Calculated properties

| Compound | Symmetry | lab value | Method | Cell volume per atom [Å³ per atom] |
|---|---|---|---|---|
| NiGaTe₂ | P3̄m1 | - | r2SCAN+rVV10 | 24.1 |
| Pd2PtCuHg2 | P4mm | - | r²SCAN | 16.1 |
| mackinawite (FeS) | - | volume = 16.98 Å³/atom (diffraction) | r²SCAN | 19.5 |
| HfNiAs₂ | R3̄m | - | r2SCAN+rVV10 | 16.7 |